DFT results

Crystal  Space group  Case  Theory  Remark  Result  experiment
rhombohedral AgYSSe  R3m  cell parameters taken from NaYSSe  DFT-PBEsol  without LO-TO splitting  highest phonon wavenumber at q = 0 (without LO–TO splitting) 228 cm^-1  -
orthorhombic InAl5PAs5  Pmm2  -  DFT-r2SCAN  -  volume 23.3 Å³/atom  -
cubic MgHfCuZn  F-43m  -  DFT-PBEsol  -  θD^el 332.8 K  -
TaCoCuAl  Pmm2  -  DFT-PBEsol  -  formation energy per atom -0.05 eV/atom  -
rhombohedral GeBi2Te4  R-3m  -0.75% uniaxial strain parallel to [1-100]  r2SCAN+rVV10  without LO-TO splitting  highest phonon wavenumber at q = 0 (without LO–TO splitting) 154 cm^-1  unstrained GeBi2Te4 (R-3m): highest zone-centre phonon 159.8 cm⁻¹ (single crystal, 4 K, Raman scattering)
trigonal InGa5As6  P3m1  -  DFT-r2SCAN  -  me* 0.04 mₑ  -
cubic ScRhTe  F-43m  -  PET-OMAD-S (machine-learned potential)  without LO-TO splitting  highest phonon wavenumber at q = 0 (without LO–TO splitting) 217 cm^-1  -
Pb3Zn2Te5  I-4m2  -  DFT (LDA)  -  calculated E_gap 0.22 eV  -
TiNbMoCu  F-43m  -  SevenNet-l3i5 (machine-learned potential)  without LO-TO splitting  highest phonon wavenumber at q = 0 (without LO–TO splitting) 156 cm^-1  -
TaNiPtZn  F222  -  HSEsol  -  volume 14.0 Å³/atom  -
tetragonal LaZn3Si  I4mm  -  PET-OMat-S (machine-learned potential)  without LO-TO splitting  highest phonon wavenumber at q = 0 (without LO–TO splitting) 303 cm^-1  -
cubic BaSrNi2O6  Fm-3m  -  DFT-HSE06  doubtful  DOS near EF (about ±0.4 eV) 0.301 states/eV per atom; maximum zone-centre vibrational frequency of the computational cell 416.7 cm^-1  -
rhombohedral WSTe  R3m  +2% (0001) biaxial strain, out-of-plane dimension fixed  r2SCAN+D3(BJ)  -  mean distance to the closest neighbouring atom 2.536 Å; shortest Te–neighbor distance in the first coordination shell 2.714 Å; maximum distance from Te to its first-shell neighbors 2.715 Å  -
trigonal ZrSn2S5Se  P3m1  (0001) plane strained biaxially by +1.6%  r2SCAN+D3(BJ)  -  lattice parameter a 3.750 Å; lattice parameter c 17.68 Å; mass density 4.380 g/cc; mean distance to the closest neighbouring atom 2.601 Å; shortest Se–neighbor distance in the first coordination shell 2.686 Å; maximum distance from Se to its first-shell neighbors 2.686 Å  -
triclinic Bi2Sb4O8S  P-1  -  DFT-PBEsol  without LO-TO splitting  highest phonon wavenumber at q = 0 (without LO–TO splitting) 668 cm^-1  -
trigonal Cd3Zn3S2Se4  P3m1  -0.8% uniaxial strain parallel to [1-100]  Stillinger-Weber (force field)  -  minimum optical phonon frequency ω_min at the Γ point (imaginary modes negative) 36.48 cm^-1  -
hexagonal Co4PtNi  P6/mmm  under 12 GPa  DFT-HSE06  -  DOS near EF (about ±0.2 eV) 0.317 states/eV per atom; degree of spin polarisation around EF -35.51 %; largest local spin magnetic moment μ_spin 2.211 μB  -
cubic Ag3Cu  Pm-3m  -  DFT-r2SCAN  -  volume 15.9 Å³/atom  -
hexagonal MgAu2Al  P6_3/mmc  -  DFT-PBEsol  -  room-temperature resistivity 5.7 μΩ-cm  -
trigonal Ba3SrNb2O9  P-3m1  (0001) plane strained biaxially by +2.4%  PET-OMat-S+D3(BJ) (machine-learned potential)  -  volume 16.2 Å³/atom  unstrained Ba3SrNb2O9 (P63/mmc): volume 16.33 Å³/atom (diffraction)
cubic Nb3Bi  Pm-3n  -  DFT (LDA)  -  volume 18.4 Å³/atom  -
Ba2SeTe  R-3m  on the lattice of Pb2SeTe  DFT-r2SCAN  without LO-TO splitting  highest phonon wavenumber at q = 0 (without LO–TO splitting) 156 cm^-1  -
tetragonal Cu5AuGa2  I4/mmm  -  DFT-PBEsol  doubtful: the cell and its end members may not have kept one structure  ΔH_mix relative to Cu3Ga (Pm-3m) and Au3Ga (Pm-3m) 10.67 meV per atom  -
tetragonal Ag3RbS2  P-4m2  under 0.5 GPa  DFT (LDA)  -  minimum optical phonon frequency ω_min at the Γ point (imaginary modes negative) -64.98 cm^-1  -